{"compound": "Pt5NiP", "space_group": "P4/mmm, #123", "method": "PBEsol", "formation energy per atom [eV per atom]": -0.22}
{"compound": "LaAl4ScO9", "space_group": "Cm", "method": "BEEF-vdW", "remark": "doubtful", "hole eff. mass (directional harmonic avg.) [m₀]": 3.808}
{"compound": "Ca2PbO4 (dicalcium lead tetraoxide)", "space_group": "I4/mmm, #139", "expt.": "Ca2PbO4 (orthorhombic, Pbam): band gap = 2.94 eV (powder)", "method": "DD-RSH-CAM", "calculated VBM–CBM gap [eV]": 3.79}
{"compound": "SrTiH4", "space_group": "R-3m", "system": "at 6 GPa", "method": "r2SCAN", "relative change in volume ΔV/V0 [%]": -7.183}
{"compound": "CeFe2Mg3", "space_group": "P6/mmm, #191", "method": "PET-OMat-S (machine-learned potential)", "volume [Å³ per atom]": 20.0}
{"compound": "SrAl2P2", "space_group": "P63/mmc", "method": "PBEsol", "volume [Å³ per atom]": 22.4}
{"compound": "KNaZnCdSbAs", "space_group": "P3m1, #156", "method": "r2SCAN+D3(BJ)", "hole eff. mass (directional harmonic avg.) [m₀]": 0.105}
{"compound": "CuCd2GaTe4", "space_group": "I-42m, #121", "method": "HSE06", "calculated VBM–CBM gap [eV]": 1.34}
{"compound": "SrCuO2", "space_group": "Cmmm, #65", "expt.": "SrCuO2 (Cmcm): optical gap = 1.42 eV (roughly, for light polarised along the Cu–O chains, at 300 K, by optical absorption and photoreflectance, on a single crystal)", "method": "HSE06", "remark": "doubtful", "calculated smallest valence-to-conduction band gap at the same k-point [eV]": 0.922}
{"compound": "NbTi2SiC4", "space_group": "P3m1, #156", "method": "PBEsol", "formation energy per atom [eV per atom]": -0.06}
{"compound": "Co5Al4Ge", "space_group": "P4/mmm", "system": "spins alternating (110) planes", "method": "PBEsol", "crystallographic density Dx [g/cm3]": 6.958, "mean NN distance [Å]": 2.436}
{"compound": "YBr3 (yttrium tribromide)", "space_group": "P6_3/m, #176", "method": "r2SCAN", "remark": "doubtful: it relaxed to a cell whose proportions differ from the given one's by over 8%", "hole eff. mass (directional harmonic avg.) [m₀]": 2.054, "c11 [GPa]": 3.98, "c12 [GPa]": 6.71, "c13 [GPa]": 11.50, "c33 [GPa]": 82.56}
{"compound": "MnPt7", "space_group": "Cmmm, #65", "system": "+1.5% biaxial (001) strain at constant perpendicular cell length", "method": "PBEsol", "mean NN distance [Å]": 2.744, "minimum first-shell distance around Pt [Å]": 2.734, "maximum distance from Pt to its first-shell neighbors [Å]": 2.889}
{"compound": "MoB", "space_group": "I41/amd", "system": "-1.5% uniaxial strain along [001]", "method": "PBEsol", "density of states within about 0.2 eV of the Fermi energy [states/eV per atom]": 0.325, "ΔE vs. the undeformed cell [meV atom⁻¹]": 3.718, "uniaxial stress (+ tensile, − compressive) [GPa]": -7.566}
{"compound": "Ag4CuIn3", "space_group": "P3m1, #156", "system": "(11-20)-plane biaxial strain: +1.6%", "method": "PET-OMat-S (machine-learned potential)", "volume [Å³ per atom]": 19.9}
{"compound": "SrCaAu2Sn2", "space_group": "P-3m1, #164", "method": "PBEsol", "formation energy per atom [eV per atom]": -0.76}